1. Sr3FeMoO7 (space group #107): DFT-PBE (remark: doubtful) E_form -2.36 eV atom⁻¹
2. cubic ScN, pressurized to 5 GPa: DFT-r2SCAN theoretical Eg 0.29 eV; vs expt.: ScN (Fm-3m) at ambient pressure: band gap 0.9 eV
3. B2 ScRu (space group #221), uniaxial ε_[110] = +3%, ε⊥ = 0: SevenNet-l3i5 (machine-learned potential) E_strain 8.430 meV per atom, stress along the uniaxial loading direction (positive for tension) 5.218 GPa
4. ReNi2Si (space group #225): optB86b-vdW (remark: doubtful) largest single-site spin moment (m_max) 0.304 μ_B
5. In8PAs7 (space group #146): PET-OMat-S+D3(BJ) (machine-learned potential) elastic constant C44 25.99 GPa, Poisson's ratio (Voigt–Reuss–Hill average) 0.299, empirically estimated Vickers hardness 3.831 GPa, aggregate compressional wave velocity VP 3.836 km/s, polycrystalline transverse sound velocity 2.055 km/s, Debye characteristic temperature from elastic data 232.3 K
6. TiWAl (space group #42): PET-MAD-S 1.6 (machine-learned potential) cell volume per atom 15.9 Å³ per atom
7. HgGeBi2 (space group #156): PET-MAD-S 1.6 (machine-learned potential) (remark: without LO-TO splitting) maximum zone-center phonon frequency (no LO-TO splitting) 196 cm⁻¹
8. Sn2Si6C7Ge (space group #156), +2.4% (0001) biaxial strain, out-of-plane dimension fixed: r2SCAN+rVV10 N(E) within ~0.4 eV of EF 0.085 states/eV per atom
9. CoNi3Si4 (space group #6): DFT-r2SCAN (remark: doubtful: it includes the strain energy of another functional's geometry) E_form -0.47 eV atom⁻¹
10. cubic perovskite PbVO3, (111)-layered antiferromagnetic order: DFT-PBE net magnetization 0.00 μB/atom
11. GaAl4P5 (space group #119), biaxially strained by -1% in the (001) plane: PET-MAD-S 1.6 (machine-learned potential) cell volume per atom 20.3 Å³ per atom
12. In2AsSb (space group #156), pressurized to 1.5 GPa: DFT-r2SCAN lattice constant a 4.426 Å, c 7.298 Å, theoretical density 5.719 g cm⁻³, average nearest-neighbor distance ⟨dNN⟩ 2.675 Å, shortest As nearest-neighbour distance 2.631 Å, longest As bond length in the first coordination shell 2.678 Å
13. Sr2MnMoO6 (space group #225), pressurized to 2 GPa: DFT-PBEsol net magnetization 0.12 μB/atom
14. In2GaAlS6 (space group R3): SevenNet-l3i5 (machine-learned potential) cell volume per atom 20.5 Å³ per atom
15. BAs (space group Fm-3m): revPBE (remark: doubtful: it includes the strain energy of another functional's geometry) E − EZB 900.2 meV per atom
16. BaAl2SnO6 (space group #121): rigid-ion Morse (force field) cell volume per atom 10.9 Å³ per atom
17. CoCuAl (space group #216): DFT-PBE cell volume per atom 14.1 Å³ per atom
18. L10 MnGa (space group P4/mmm), at 6 GPa: DFT-PBE net magnetization 1.21 μB/atom
19. In2AlGaP3As (space group #8): DFT-r2SCAN frequency of the lowest Γ-point optical mode (negative values denote imaginary frequencies) 53.13 cm⁻¹
20. Ga3AlP4 (space group R3m), at 3 GPa: DFT-PBE theoretical Eg 1.46 eV
21. FeSb2S4 (space group #62): DFT-PBEsol (remark: doubtful) lattice constant a 11.00 Å, length of lattice vector b 3.592 Å, c 13.39 Å, theoretical density 5.365 g cm⁻³, average nearest-neighbor distance ⟨dNN⟩ 2.329 Å, shortest Fe nearest-neighbour distance 2.177 Å; vs expt.: a = 11.401, b = 3.758, c = 14.148 Å (diffraction, on the paper's own axes), density 4.64 g/cm³ (berthierite)
22. SrPb (space group #63), -1% uniaxial deformation along [100]: MACE-MPA-0 (machine-learned potential) E_strain 0.532 meV per atom, stress along the uniaxial loading direction (positive for tension) -0.454 GPa
23. InGa2N3 (space group #119): PBE+D3(BJ) hole conductivity effective mass (directional harmonic mean) 0.186 m_e
24. CoZrNi2Si4 (space group #6): SevenNet-l3i5 (machine-learned potential) (remark: doubtful: it relaxed to a cell whose proportions differ from the given one's by over 8%) GH 57.42 GPa, Hill-averaged Young's modulus 153.4 GPa, Poisson's ratio (Voigt–Reuss–Hill average) 0.335, aggregate compressional wave velocity VP 6.255 km/s, polycrystalline transverse sound velocity 3.113 km/s, Debye characteristic temperature from elastic data 438.9 K
25. K2Hg3Ge2S8 (space group #5), -1.5% uniaxial deformation along [100]: DFT-PBEsol E_strain 0.308 meV per atom, stress along the uniaxial loading direction (positive for tension) -0.235 GPa
26. K4CdAsP (space group #160): DFT-PBEsol cell volume per atom 36.2 Å³ per atom
27. B20 RuSi, pressurized to 6 GPa: PET-OMat-S (machine-learned potential) frequency of the lowest Γ-point optical mode (negative values denote imaginary frequencies) 129.6 cm⁻¹
28. layered LiTiO2 (space group R-3m): DFT-PBEsol N(E) within ~0.2 eV of EF 0.392 states/eV per atom, Fermi-surface average of vF 3.902 10⁵ m/s
29. SD-Li2PNO2, biaxially strained by +3% in the (010) plane: revPBE+D3(BJ) average electron effective mass 0.56 m_e
30. Bi2RuFeO6 (space group #146), -3.6% (0001) biaxial strain, out-of-plane dimension fixed: DFT-PBEsol average nearest-neighbor distance ⟨dNN⟩ 2.022 Å, shortest Bi nearest-neighbour distance 2.307 Å, longest Bi bond length in the first coordination shell 2.420 Å
31. CoTiF6 (space group #225): r2SCAN+rVV10 (remark: not the ground state) spin polarization P close to the Fermi level -100 %, largest single-site spin moment (m_max) 2.659 μ_B
32. Ca5Zn2O7 (space group #12): WC (remark: doubtful: it includes the strain energy of another functional's geometry) E_form -2.77 eV atom⁻¹